compound  symmetry  case  observed  method  volume [Å³ per atom]
C28H16N2  C2/c, monoclinic  -  volume 10.38 Å³/atom (190 K, diffraction)  DFT-LDA  9.3
Ga4NP3  P3m1, trigonal  -  -  PET-OMat-S+D3(BJ) (machine-learned potential)  18.0
NiCu5  R32, rhombohedral  -  -  r2SCAN meta-GGA  11.2
YOI  P4/nmm, tetragonal  -  -  r2SCAN+D3(BJ)  23.7
ZrPd2Sb  P63/mmc, hexagonal  -  -  r2SCAN meta-GGA  18.7
Lu3MoO  R-3c, rhombohedral  -  -  r2SCAN meta-GGA  19.2
C12H8AgN5O3  C2, monoclinic  at 1 GPa  C12H8AgN5O3 (C2) at ambient pressure: volume 11.46 Å³/atom (293 K, diffraction)  r2SCAN+D3(BJ)  10.1
La4IrSeS2  P2/m, monoclinic  +1.2% uniaxial strain along [001]  -  DFT (PBEsol)  25.9
Ca2CuGe2  C2/m  -0.5% uniaxial strain along [100]  -  DFT (PBEsol)  20.6
C12H10Cl2CdN2O4  P-1, triclinic  -  -  rVV10  11.0
HgIn7  Fm-3m, cubic  -  -  r2SCAN meta-GGA  26.0
V4CoNi4  I4/mmm, tetragonal  -  -  r2SCAN meta-GGA  11.5
NbSn  P213, cubic  -  -  PET-OMat-S (machine-learned potential)  20.5
BaSrCa2Bi2O  I4mm, tetragonal  -  -  MACE-MPA-0+D3(BJ) (machine-learned potential)  29.4
α-tetrathiafulvalene (C6H4S4)  -  -  volume 14.38 Å³/atom (290 K, diffraction)  rVV10  13.6
InTaO4  C2, monoclinic  -  InTaO4 (P2/c): volume 11.98 Å³/atom (diffraction)  MACE-MPA-0 (machine-learned potential)  12.5
CO2  P42/mnm  at 4 GPa  CO2 (Pa-3) at ambient pressure: volume 14.82 Å³/atom (150 K, diffraction)  DFT-LDA  10.5
CuAlTe2  Pm  -  -  rev-vdW-DF2  26.2
Cu2ZnTiS4  I-4, tetragonal  -  -  AM05  18.5
Ta5VCoSb  Pmm2, orthorhombic  -  -  DFT (PBEsol)  16.5
SbGa5N5As  P3m1, trigonal  -  -  rev-vdW-DF2  13.8
GaNbF8  Cmmm, orthorhombic  -  -  DFT (PBEsol)  13.1
Zn2TeSO8  P-4m2  -  -  DFT (PBEsol)  22.7
TaMoS4  P-6m2, hexagonal  -  -  rev-vdW-DF2  18.6